{"compound": "tetragonal V4Ni5", "space_group": "I4/mmm", "method": "PBEsol+DMFT at 600 K with a fixed double counting, paramagnetic", "paramagnet's gap by DMFT [eV]": 0.0, "mass enhancement by DMFT": 1.40, "electronic heat capacity coefficient γ by DMFT, per formula unit [mJ/(mol K²)]": 32.0, "largest instantaneous local moment along one axis by DMFT [μB]": 1.92, "paramagnet's largest lasting local moment along one axis by DMFT [μB]": 0.35}
{"compound": "orthorhombic VMnC", "space_group": "P21212", "method": "DFT-r2SCAN", "shear modulus [GPa]": 103, "Young's modulus [GPa]": 255}
{"compound": "monoclinic ZrWMoO7", "space_group": "Cm", "method": "r²SCAN+rVV10", "density [g/cm³]": 5.89, "energy above competing phases [meV/atom]": 146, "cohesive energy [eV/atom]": 6.61, "states at Fermi level [per eV per atom]": 0.14}
{"compound": "monoclinic KBaMnFeVO5(PO4)", "space_group": "C2/m", "method": "r²SCAN+U", "largest atomic moment [μB]": 4.11, "magnetisation [T]": 0.00, "lead of parallel spins over the best other order [meV per magnetic atom]": -45}
{"compound": "tetragonal CrIr2Ag", "space_group": "P4/mmm", "method": "DFT-r2SCAN", "net moment [μB/atom]": 0.22}
{"compound": "Ba2Sm2Mn4O11", "space_group": "P2", "method": "DFT-r2SCAN", "remark": "4f moments left out", "largest atomic moment [μB]": 3.33, "magnetisation [T]": 0.78, "size of the spin polarisation at Fermi level [%]": 100, "lead of parallel spins over the best other order [meV per magnetic atom]": 5}
{"compound": "Ag3GaSiO5", "space_group": "Pna21", "method": "DFT-r2SCAN", "density [g/cm³]": 6.15, "energy above competing phases [meV/atom]": 67, "cohesive energy [eV/atom]": 4.49}
{"compound": "trigonal CaPd5C3", "space_group": "P-3", "method": "DFT-r2SCAN", "remark": "the magnetic order is undecided", "net moment [μB/atom]": 0.04}
{"compound": "cubic CdCo3S4", "space_group": "P-43m", "method": "DFT-r2SCAN", "bulk modulus [GPa]": 70}
{"compound": "Nb2Fe", "space_group": "Cmcm", "system": "double counting: fixed, bands: pbesol, kelvin: 600", "method": "PBEsol+DMFT at 600 K with a fixed double counting, paramagnetic", "paramagnet's gap by DMFT [eV]": 0.0, "mass enhancement by DMFT": 1.82, "electronic heat capacity coefficient γ by DMFT, per formula unit [mJ/(mol K²)]": 16.7, "paramagnet's largest lasting local moment along one axis by DMFT [μB]": 0.86, "largest instantaneous local moment along one axis by DMFT [μB]": 1.95}
{"compound": "hexagonal Mn2PtN", "space_group": "P63/mmc", "method": "DFT-r2SCAN", "energy of formation [eV/atom]": -0.60}
{"compound": "orthorhombic Ga2MoO6", "space_group": "Cmc21", "method": "DFT-r2SCAN", "density [g/cm³]": 4.33, "energy above competing phases [meV/atom]": 77, "cohesive energy [eV/atom]": 5.16}
{"compound": "trigonal Rb3LuNb2O8", "space_group": "P-3m1", "method": "G0W0 with the Bethe-Salpeter equation (from r²SCAN)", "computed optical gap by G0W0 and the Bethe-Salpeter equation [eV]": 5.27, "energy of the lowest direct exciton by G0W0 and the Bethe-Salpeter equation [eV]": 5.37, "computed binding energy of the exciton that the optical gap counts [eV]": 1.60}
{"compound": "orthorhombic Ni2Fe3Te3", "space_group": "Cmcm", "method": "DFT-r2SCAN", "volume [Å³/atom]": 17.9}
{"compound": "orthorhombic manganese(IV) oxide", "space_group": "Pbcn", "method": "r²SCAN+U", "density [g/cm³]": 5.28, "energy above competing phases [meV/atom]": 18, "experiment": "MnO2 (pyrolusite, P42/mnm): density = 5 g/cm³ (specific gravity)"}
{"compound": "tetragonal Mn3Nb2O10", "space_group": "P42/mnm", "method": "r²SCAN+U", "computed band gap [eV]": 0.00}
{"compound": "hexagonal Ba5Sb3(0001)", "space_group": "P63/mcm", "method": "r²SCAN+rVV10", "remark": "may be polar", "surface energy [J/m2]": 0.56}
{"compound": "monoclinic CsLiMg3Co8Si16O40F8", "space_group": "C2/m", "method": "r²SCAN+U+rVV10", "shear modulus [GPa]": 29, "Young's modulus [GPa]": 74}
{"compound": "rhombohedral LiMnF3(10-17)", "space_group": "R3c", "method": "r²SCAN+U", "surface energy [J/m2]": 0.74}
{"compound": "rhombohedral CsHgTeO3(01-18)", "space_group": "R-3m", "method": "DFT-r2SCAN", "surface energy [J/m2]": 0.20}
{"compound": "Mg3Bi", "space_group": "I4/mmm", "system": "no spin", "method": "r²SCAN+rVV10", "volume [Å³/atom]": 23.9}
{"compound": "triclinic CuCoO3", "space_group": "P-1", "method": "r²SCAN+U+rVV10", "largest atomic moment [μB]": 0.85, "magnetisation [T]": 0.00, "lead of parallel spins over the best other order [meV per magnetic atom]": -9}
{"compound": "trigonal AgCdTeI", "space_group": "P3m1", "method": "r²SCAN+rVV10", "shear modulus [GPa]": 9, "Young's modulus [GPa]": 24}
{"compound": "BiNbO4", "space_group": "P3", "method": "DFT-r2SCAN", "net moment [μB/atom]": 0.00}
{"compound": "monoclinic PbCd3O2(OH)4F2", "space_group": "P2/m", "method": "DFT-HSE06", "computed least direct gap [eV]": 1.85, "computed band gap with spin-orbit coupling [eV]": 1.86}
{"compound": "orthorhombic YZn4Ge2", "space_group": "Pbam", "method": "DFT-r2SCAN", "energy of formation [eV/atom]": -0.20}
{"compound": "monoclinic HgZnAs4", "space_group": "C2", "method": "DFT-HSE06", "computed least direct gap [eV]": 1.47}
{"compound": "AgIn(SeO4)2", "space_group": "C2/m", "system": "(112) surface", "method": "DFT-r2SCAN", "surface energy [J/m2]": 0.38}
{"compound": "Ti5Co2AuC5", "space_group": "Pmma", "method": "DFT-PBEsol", "density [g/cm³]": 7.33, "energy above competing phases [meV/atom]": 69, "states at Fermi level [per eV per atom]": 0.42}
{"compound": "orthorhombic GaVO3", "space_group": "Pna21", "method": "r²SCAN+U", "largest atomic moment [μB]": 1.48, "magnetisation [T]": 0.00, "lead of parallel spins over the best other order [meV per magnetic atom]": -23.9}
{"compound": "monoclinic diantimony pentoxide", "space_group": "C2/c", "method": "r²SCAN+rVV10", "energy of formation [eV/atom]": -1.49, "experiment": "formation enthalpy = -971.9 kJ/mol, or -1.439 eV/atom (298 K, Barin thermochemical tables)"}
{"compound": "Sn5Te4", "space_group": "Cm", "method": "r²SCAN+rVV10", "energy of formation [eV/atom]": -0.24}